Simulation summary

r2SCAN predicts that tetragonal LaVO4 in I41/amd has a bulk modulus of 115 GPa. In experiments on LaVO4 (I41/amd), the bulk modulus is 93 GPa (nanostructure, high-pressure XRD).
r2SCAN+U gives rhombohedral Cu3VO4 in R3c, No. 161 a bulk modulus of 37 GPa.
r2SCAN predicts that tetragonal PrNi9In2 in P4/mbm, No. 127 (remark: 4f moments left out) has a largest atomic moment of 0.62 μB, a magnetisation of 0.00 T, a size of the spin polarisation at Fermi level of 0.00 % and a lead of parallel spins over the best other order of -8 meV per magnetic atom.
r2SCAN gives monoclinic TlVO3 in P21/c, No. 14 a volume of 17 Å³ per atom.